Mo₃WS₆Te₂ (No. 156), (0001) in-plane biaxial strain of +2.4%, no out-of-plane cell relaxation by M05 -> computed minimum direct energy gap 2.058 eV
Pb₅Mg₂S₄Se₃ (No. 160) by HSE06 hybrid DFT -> average volume per atom 25.2 Å^3/atom
MgGeN₂ (No. 122) by WC -> electron band mass 0.23 m0
Pd₂Si (No. 139) by r2SCAN meta-GGA -> average volume per atom 15.3 Å^3/atom [measured: Pd2Si (P-62m): volume = 13.94 Å³/atom (diffraction)]
CoWGe (No. 186), cell parameters taken from NbCoGe by HSE12s+SOC -> density of electronic states g(E) within roughly 0.2 eV on either side of the Fermi level 0.441 states/eV per atom
CsRbV2N4 (F-43m), +2% uniaxial strain along [110] by DFT (PBEsol) -> average volume per atom 17.7 Å^3/atom
Al₃CuNiIr (No. 99) by r2SCAN+rVV10 (remark: doubtful) -> ρ × λ parallel to the c axis 33.52 10⁻¹⁶ Ω m²
InScO3 (R32) by r2SCAN meta-GGA -> average volume per atom 12.2 Å^3/atom